Relaxed structures from a DFT study of B on O's site in Dy2O3 (Ia-3)

They can include metastable forms and reference structures, such as a clean host or a free molecule. Learned potentials proposed many of the starting structures, and made any amorphous part.

A periodic cell (BDy32O47, charge +1, atomic moments summing to 1.2 μB), relaxed in r2SCAN with forces of up to 0.27 eV/Å left:
80
Lattice="0 0 -10.5989 0 10.5989 0 10.5989 0 0" pbc="T T T"
Dy 5.271 0.008 -10.583
Dy 0.014 5.292 -10.593
Dy 2.682 8.265 -10.578
Dy 0.076 10.569 -10.563
O 6.849 3.912 -9.577
O 1.488 6.68 -9.553
O 3.801 1.385 -9.546
O 9.13 9.228 -9.547
O 9.573 1.505 -9.306
O 1.073 3.814 -9.236
O 6.365 6.788 -9.232
O 4.265 9.124 -9.219
O 6.683 1.055 -9.127
O 3.965 4.264 -9.111
O 9.238 6.348 -9.099
O 1.382 9.559 -9.07
Dy 5.329 2.665 -8.295
Dy 0.004 7.942 -8.274
Dy 8.284 0.003 -7.975
Dy 2.345 5.325 -7.97
Dy 2.993 0.013 -7.946
Dy 7.635 5.292 -7.948
Dy 0.011 2.678 -7.635
Dy 5.312 7.951 -7.631
O 9.252 4.255 -6.794
O 3.969 6.349 -6.801
O 6.672 9.558 -6.807
O 1.397 1.101 -6.728
O 4.28 1.505 -6.699
O 6.38 3.805 -6.671
O 1.079 6.817 -6.681
O 9.55 9.117 -6.605
O 9.113 1.376 -6.436
O 1.52 3.965 -6.39
O 6.85 6.699 -6.353
O 3.801 9.228 -6.376
Dy 0.015 0.044 -5.356
Dy 2.746 2.422 -5.374
Dy 5.255 -0.001 -5.335
Dy 8.006 2.95 -5.268
Dy 0.029 5.324 -5.319
Dy 5.359 5.323 -5.302
Dy 2.675 7.619 -5.31
Dy 7.924 8.276 -5.32
O 6.69 1.385 -4.3
O 3.867 3.971 -4.289
O 1.51 9.246 -4.28
O 9.14 6.758 -4.235
O 9.588 3.891 -3.941
O 4.28 6.806 -3.933
O 6.342 9.094 -3.945
O 3.857 1.07 -3.841
O 6.709 4.253 -3.802
O 1.405 6.354 -3.813
O 9.302 9.697 -3.503
B 9.894 0.359 -2.975
Dy 5.279 2.685 -3.021
Dy 0.08 7.913 -2.946
Dy 7.372 0.016 -2.674
Dy 3.01 5.299 -2.665
Dy 8.317 5.319 -2.663
Dy 2.286 10.589 -2.639
Dy 0.059 2.712 -2.39
Dy 5.289 7.928 -2.295
O 9.306 0.781 -1.685
O 1.395 4.3 -1.49
O 6.694 6.35 -1.502
O 3.92 9.565 -1.506
O 6.35 1.522 -1.381
O 4.272 3.815 -1.385
O 9.576 6.777 -1.365
O 1.101 9.05 -1.32
O 1.502 1.402 -1.056
O 9.154 3.843 -1.106
O 3.825 6.666 -1.04
O 6.751 9.227 -1.022
Dy 7.94 2.325 0.001
Dy 2.665 3.007 -0.014
Dy 5.327 5.298 -0.013
Dy 7.964 7.617 -0.007

A periodic cell (BDy32O47, charge -2, atomic moments summing to 0.7 μB), relaxed in r2SCAN with forces of up to 0.25 eV/Å left:
80
Lattice="0 0 -10.5989 0 10.5989 0 10.5989 0 0" pbc="T T T"
Dy 7.948 2.284 -10.566
Dy 2.66 2.994 -10.581
Dy 10.591 5.307 -10.558
Dy 0.018 10.571 -10.566
O 3.794 1.359 -9.553
O 1.474 6.699 -9.585
O 9.147 9.183 -9.597
O 6.804 3.914 -9.536
O 9.576 1.479 -9.237
O 1.042 3.795 -9.242
O 6.343 6.787 -9.245
O 4.258 9.09 -9.239
O 6.639 1.024 -9.129
O 3.968 4.249 -9.141
O 9.221 6.36 -9.081
O 1.391 9.527 -9.089
Dy 5.301 2.637 -8.261
Dy 0.007 7.945 -8.239
Dy 2.378 5.346 -8.014
Dy 8.243 10.523 -8.009
Dy 2.986 0.008 -7.914
Dy 7.62 5.28 -7.919
Dy 5.311 7.943 -7.609
Dy 0.004 2.648 -7.527
O 1.361 1.01 -6.801
O 9.244 4.298 -6.801
O 3.967 6.354 -6.798
O 6.644 9.532 -6.794
O 4.261 1.476 -6.677
O 6.362 3.785 -6.671
O 1.103 6.787 -6.677
O 9.516 9.097 -6.675
O 8.91 1.297 -6.551
O 1.707 3.977 -6.556
O 6.802 6.664 -6.351
O 3.809 9.215 -6.346
Dy 5.28 0.016 -5.303
Dy 8.088 2.898 -5.272
Dy 0.173 5.115 -5.279
Dy 5.331 5.264 -5.303
Dy 2.648 7.619 -5.297
Dy 7.973 8.265 -5.297
Dy 10.473 0.2 -5.236
Dy 2.496 2.373 -5.242
B 10.57 2.688 -4.451
O 6.771 1.359 -4.257
O 3.858 3.922 -4.261
O 9.135 6.647 -4.265
O 1.474 9.249 -4.258
O 4.267 6.78 -3.929
O 6.345 9.099 -3.925
O 3.902 1.049 -3.79
O 9.584 3.821 -3.828
O 6.707 4.243 -3.797
O 1.411 6.367 -3.802
O 9.205 9.512 -3.798
Dy 5.308 2.643 -3.021
Dy 0.005 7.935 -3.031
Dy 7.638 0.019 -2.667
Dy 2.973 5.246 -2.674
Dy 8.312 5.304 -2.672
Dy 2.326 10.541 -2.671
Dy 5.313 7.93 -2.325
Dy 10.597 2.641 -2.096
O 6.69 6.342 -1.519
O 3.934 9.533 -1.523
O 9.204 0.988 -1.395
O 6.342 1.492 -1.376
O 4.265 3.78 -1.381
O 1.396 4.308 -1.397
O 9.563 6.796 -1.375
O 1.059 9.083 -1.376
O 1.534 1.345 -1.074
O 9.053 3.95 -0.995
O 3.823 6.651 -1.037
O 6.799 9.222 -1.038
Dy 5.337 5.27 -0.033
Dy 7.963 7.593 -0.012
Dy 2.65 8.277 -0.013
Dy 5.287 10.597 -0.02
